DFT results

Compound	Symmetry	Case	expt.	Theory	V/N [Å3/atom]
LaCaNaF6	P3, trigonal	-3% (0001) biaxial strain	-	GGA-PBEsol	12.7
gamma′-AlPt3	-	-3.6% (001) biaxial strain	-	MEAM (force field)	14.1
In4Te3N	Pm-3m	-	-	MS-B86bl	26.6
Pd2NiNb3Ti6	Cmmm, orthorhombic	-	-	HSEsol	15.6
Hg3CdO4	Pm, monoclinic	-	-	r2SCAN+D3(BJ)	15.3
Be2STe	I-42d, tetragonal	-	-	GGA-PBEsol	17.7
InLuLaF7	Amm2, orthorhombic	-	-	r²SCAN	18.3
CdScLaMg	Imm2, orthorhombic	-	-	SG4	25.7
Rh2ZnAl	P4/mmm	-	-	HSE	13.2
Ag2Ni3Sn2	R-3m	-	-	GGA-PBEsol	15.4
In2S2Se	Imm2, orthorhombic	-	-	GGA-PBEsol	26.6
Ni8YLaGe2	Immm, orthorhombic	-	-	MACE-MPA-0 (machine-learned potential)	14.5
B19 IrMo	Pmma, orthorhombic	-	volume = 14.64 Å³/atom (diffraction)	GGA-PBEsol	14.5
Ni2WTa3	Fmm2, orthorhombic	-	-	HSE	15.0
ZnMg3S2Se2	R3m, rhombohedral	-	-	GGA-PBEsol	23.4
LiIO3	P63	+0.8% biaxial strain in the (0001) plane	unstrained LiIO3 (P63): volume = 13.44 Å³/atom (diffraction)	SCAN+rVV10	12.8
Al3CoPt2	P4/mmm, tetragonal	-0.75% [110] uniaxial strain	-	GGA-PBEsol	13.2
4H-tin disulfide	-	-	-	HSE06+D3	23.4
NbTi4C4	I4/m, tetragonal	-	-	DFT-LDA	11.0
MnSrGe	P4/nmm, tetragonal	-	volume = 24.26 Å³/atom (diffraction)	GGA-PBEsol	23.8
Nb2Ba2Se2OF2	I4/mmm, tetragonal	-	-	r²SCAN	19.6
In3AlCd2O8	R-3m, rhombohedral	-	-	HSE	13.0
Pb2AlNbO6	Pmm2	-	-	GGA-PBEsol	12.2
lead sulfide	P21/m, monoclinic	at 1.5 GPa	PbS (Fm-3m) at ambient pressure: volume = 26.15 Å³/atom (diffraction)	optB86b-vdW	27.8
Cu3Al	I4/mmm	-	-	PET-OMat-S (machine-learned potential)	12.4
diyttrium carbide electride	-	+1.6% (0001) biaxial strain	unstrained Y2C (R-3m): volume = 22.71 Å³/atom (diffraction)	r2SCAN+D3(BJ)-ATM	23.5
Cu2RuCa	R3m, rhombohedral	-	-	GGA-PBEsol	18.4
zinc tantalate	P42/mnm, tetragonal	-	ZnTa2O6 (Pbcn): volume = 11.32 Å³/atom (diffraction)	r²SCAN	11.5
AuNaK2O	P4/mmm, tetragonal	-	-	PBEsol+D3	24.2
GaSc2N3	I4/mmm, tetragonal	at 6 GPa	-	HSE	10.5
Al2CaSi2	P63/mmc, hexagonal	-	Al2CaSi2 (P-3m1): volume = 21.11 Å³/atom (diffraction)	PET-OMAD-S (machine-learned potential)	20.6
Al2PSb	P3m1	-	-	TM	24.3